Simulation summary

- Ga3NPAs (Cm): PET-MAD-S 1.6 (machine-learned potential) shear modulus (Hill average) 58.57 GPa, Young's modulus (Hill average) 145.8 GPa
- Li2NbBiO6 (R-3): SevenNet-0 (machine-learned potential) shear modulus (Hill average) 58.00 GPa, Young's modulus (Hill average) 144.1 GPa, elastic constant C11 172.0 GPa, elastic constant C12 47.63 GPa, elastic constant C13 60.35 GPa, elastic constant C33 158.6 GPa
- Ba2LaAl3O9 (P-3m1): PET-OMat-S (machine-learned potential) shear modulus (Hill average) 72.52 GPa, Young's modulus (Hill average) 188.3 GPa, elastic constant C11 265.4 GPa, elastic constant C12 105.6 GPa, elastic constant C13 92.06 GPa, elastic constant C33 289.8 GPa
- SrMgSeTe (R3m): PET-OMat-S (machine-learned potential) shear modulus (Hill average) 20.18 GPa, Young's modulus (Hill average) 52.25 GPa, elastic constant C11 64.95 GPa, elastic constant C12 32.74 GPa, elastic constant C13 27.97 GPa, elastic constant C33 73.97 GPa
- half-Heusler TbNiSb: PBEsol shear modulus (Hill average) 57.46 GPa, Young's modulus (Hill average) 144.3 GPa, elastic constant C11 201.0 GPa, elastic constant C12 47.04 GPa, elastic constant C44 47.17 GPa, largest spin moment on one atom 5.804 μB
- NbVN2 (Pmm2): MACE-MPA-0 (machine-learned potential) shear modulus (Hill average) 127.0 GPa, Young's modulus (Hill average) 335.7 GPa
- YInN2 (R-3m): PET-OMat-S (machine-learned potential) shear modulus (Hill average) 89.90 GPa, Young's modulus (Hill average) 225.9 GPa, elastic constant C11 295.1 GPa, elastic constant C12 95.20 GPa, elastic constant C13 80.91 GPa, elastic constant C33 288.3 GPa
- ordered CdS0.5Se0.5 (P-4m2): Stillinger-Weber (force field) shear modulus (Hill average) 35.94 GPa, Young's modulus (Hill average) 89.14 GPa, elastic constant C11 107.6 GPa, elastic constant C12 26.49 GPa, elastic constant C13 37.37 GPa, elastic constant C33 96.96 GPa
- Pt3Ag (Pm-3m): MACE-MPA-0 (machine-learned potential) shear modulus (Hill average) 58.55 GPa, Young's modulus (Hill average) 159.0 GPa, elastic constant C11 235.6 GPa, elastic constant C12 161.5 GPa, elastic constant C44 79.58 GPa, Poisson's ratio (Hill average) 0.358
- GaAlSe3 (R-3): PBEsol shear modulus (Hill average) 26.57 GPa, Young's modulus (Hill average) 71.45 GPa, elastic constant C11 128.7 GPa, elastic constant C12 62.80 GPa, elastic constant C13 44.14 GPa, elastic constant C33 129.8 GPa
- fluorite-type AuGa2: MACE-MPA-0 (machine-learned potential) shear modulus (Hill average) 13.73 GPa, Young's modulus (Hill average) 38.57 GPa, elastic constant C11 78.60 GPa, elastic constant C12 61.42 GPa, elastic constant C44 18.80 GPa
- Ge: PBE shear modulus (Hill average) 44.21 GPa, Young's modulus (Hill average) 106.5 GPa, elastic constant C11 104.5 GPa, elastic constant C12 37.85 GPa, elastic constant C44 53.40 GPa, Poisson's ratio (Hill average) 0.205; vs experimental value: shear modulus = 52 GPa (300 K, sqrt(C44(C11-C12)/2) from single-crystal constants), Young's modulus = 130 GPa, C11 = 128.35 GPa (single crystal, 298 K), C12 = 48.3 GPa (diamond, 300 K), C44 = 67.1 GPa (at room temperature, by ultrasonic waves, on a single crystal), Poisson's ratio = 0.278 (diamond cubic, 125 to 375 K)